DFT results

r2SCAN meta-GGA run on At3 Pb1 Rb1 in R3c, No. 161 finished: high-frequency dielectric constant ε∞ (r2SCAN) = 5.89
r2SCAN+D4 run on vanadia (V2O5) in C2/m, No. 12, no spin finished: ΔEf = -2.5 eV atom⁻¹; vs observed: V2O5 (Pmmn): formation enthalpy = -2.296 eV/atom (powder, 298 K, standard enthalpy quoted from the CRC Handbook)
r2SCAN+rVV10 run on Hf2BeGeTe in P-6m2 finished: volumetric mass density = 10.40 g/cm3, E_compound − E_competing phases = 24 meV atom⁻¹, cohesive energy Ec = 5.47 eV atom⁻¹, total density of states (TDOS) at EF = 0.17 per eV per atom
r2SCAN meta-GGA run on MgNb2O6 in P42/mnm, (101) surface finished: surface energy = 1.2 J m⁻²
r2SCAN meta-GGA run on Hf6 S1 Te2 in P-3m1, No. 164 finished: theoretical bandgap energy = 0.0 eV
DFT (PBEsol) run on Al4 Mg1 Pt2 in R-3m, No. 166 finished: G = 49 GPa, E-modulus = 130 GPa
r2SCAN meta-GGA run on Ca1 O11 Ta4 in P6322, No. 182 finished: volumetric mass density = 7.58 g/cm3, E_compound − E_competing phases = -13 meV atom⁻¹, cohesive energy Ec = 7.29 eV atom⁻¹; vs observed: density = 7.58 g/cm³ (directly measured density)
DD-r2SCANH with spin-orbit coupling run on half-Heusler TaFeSb in F-43m, No. 216 finished: theoretical bandgap energy = 1.3 eV; vs observed: band gap = 0.53 eV (room-temperature FTIR reflectance)
r2SCAN meta-GGA run on CaZnAlGe2 in P3m1, spin-orbit: if heavy finished: r2SCAN logarithmically averaged phonon energy ħω_log, with the spin-orbit coupling correction if any = 12.8 meV, intrinsic London penetration depth = 62 nm, coherence length ξ of the defect-free superconductor from r2SCAN, with any correction for spin-orbit interaction = 2689 nm, λ⟨ω²⟩ (r2SCAN, with any SOC correction) = 123 meV²
GIPAW in r2SCAN-L, on the structure from r2SCAN run on rhombohedral YOF in R-3m, element: F finished: ⟨δ(¹⁹F)⟩ = -91 ppm, max. ¹⁹F chemical shielding span (σ33 − σ11) = 73 ppm
HSE06 hybrid DFT run on Cs1 Cu1 Ge1 Se3 in P2221, No. 17 finished: theoretical bandgap energy = 1.5 eV
r2SCAN+U run on Ca1 Fe3 Na4 O16 P4 in P2/m, No. 10 finished: mean atomic volume = 11 A^3/atom